Computed values

Calculations on Mn2Se3O9 (P63/m) with PBE+U yield a largest spin moment on one atom of 4.160 μB.
Calculations on L1₂-ordered Pt3Ag (biaxial ε∥ = +1%, (110) plane) with PET-OMat-S (machine-learned potential) (remark: without LO-TO splitting) yield a highest zone-center phonon frequency of 188 cm-1.
With CHGNet 0.3.0 (machine-learned potential), we obtain for orthorhombic TiPd (Pmma) (external pressure of 9 GPa) a volume of 14.9 Å³/atom. In the lab, TiPd (Pm-3m) at ambient pressure shows a volume of 16.08 Å³/atom (diffraction).
With PBEsol, we obtain for tetragonal KCuMnS2 (I-4m2) a formation energy of -0.72 eV/atom.
Calculations on trigonal YInN2 (P-3m1) with PBEsol yield a volume of 13.4 Å³/atom.
With r2SCAN, we obtain for trigonal MgCdTe2 (P3m1) a static dielectric constant of 8.7.
With PET-OMat-S (machine-learned potential), we obtain for monoclinic Nb4VN5 (C2/m) (remark: not the ground state; without LO-TO splitting) a highest zone-center phonon frequency of 583 cm-1.
With GFN1-xTB (tight binding), we obtain for monoclinic SnGeSi4N8 (Pm) a hole mass (harmonic mean over directions) of 2.148 m_e, a shear modulus (Hill average) of 67.04 GPa, a Young's modulus (Hill average) of 172.9 GPa, a Poisson's ratio (Hill average) of 0.290 and a Vickers hardness (empirical estimate) of 10.12 GPa.
Calculations on α-quartz silicon dioxide (biaxial ε∥ = +1.6%, (0001) plane) with PET-OMat-S (machine-learned potential) yield an energy relative to the unstrained cell of 1.895 meV/atom and a mean in-plane stress, positive in tension of 1.445 GPa.
With PBEsol, we obtain for tetragonal Fe2CoNi (P4/mmm) (biaxial ε∥ = -1%, (001) plane) a net magnetic moment of 1.95 μB/atom.
With LDA, we obtain for monoclinic SnGe3O8 (C2/m) (uniaxial strain ε = -1% along [001]) a hole mass (harmonic mean over directions) of 1.306 m_e, an energy relative to the unstrained cell of 0.552 meV/atom and a uniaxial stress, positive in tension of -1.688 GPa.
Calculations on orthorhombic Na3PS2Se2 (Fmm2) with PET-OMAD-S (machine-learned potential) yield a bulk modulus of 22 GPa.
Calculations on rhombohedral ZnHfO3 (R3c) with PBEsol yield a hole mass (harmonic mean over directions) of 2.808 m_e.
Calculations on tetragonal Hf2Pd (I4/mmm) with PET-OMAD-S (machine-learned potential) yield a volume of 18.9 Å³/atom. Experiment gives Hf2Pd (I4/mmm) a volume of 19.48 Å³/atom (diffraction).
Calculations on AlB2P2Sb (P3m1) (at 10 GPa) with PET-OMat-S+D3(BJ) (machine-learned potential) yield a lowest optical phonon at the zone centre (negative if imaginary) of 97.70 cm⁻¹.
Calculations on monoclinic TiPtSi2 (Pm) (uniaxial strain ε = +3% along [100]) with optB88-vdW yield a density of states within about 0.4 eV of the Fermi level of 0.627 states/eV per atom.
Calculations on monoclinic HfTa3Si4 (Pm) with LDA yield a formation energy of -0.58 eV/atom.
With AM05, we obtain for orthorhombic TiMoN2F4 (Amm2) (remark: doubtful) a hole mass (harmonic mean over directions) of 0.613 m_e.
Calculations on matlockite (PbFCl) (biaxial ε∥ = -1.5%, (001) plane) with PBEsol (remark: without LO-TO splitting) yield a highest zone-center phonon frequency of 289 cm-1.
With WC, we obtain for trigonal CrMoN2 (P-3m1) (biaxial ε∥ = -2.25%, (11-20) plane) (remark: doubtful) a density of states within about 0.2 eV of the Fermi level of 0.666 states/eV per atom and a mean Fermi velocity of 4.345 10⁵ m/s.
With revTPSS, we obtain for tetragonal hafnium germanate (P-4m2) (external pressure of 3 GPa) a mean electron effective mass of 0.24 m_e.
With PBE, we obtain for In2Ga2Al3P7 (I-4m2) a volume of 22.7 Å³/atom.
With MACE-MPA-0 (machine-learned potential), we obtain for rhombohedral V2WMo2C5 (R-3m) a lowest optical phonon at the zone centre (negative if imaginary) of -95.24 cm⁻¹.
With PBE, we obtain for cubic NaBaTiBiO6 (F-43m) (external pressure of 12 GPa) a volume of 12.7 Å³/atom.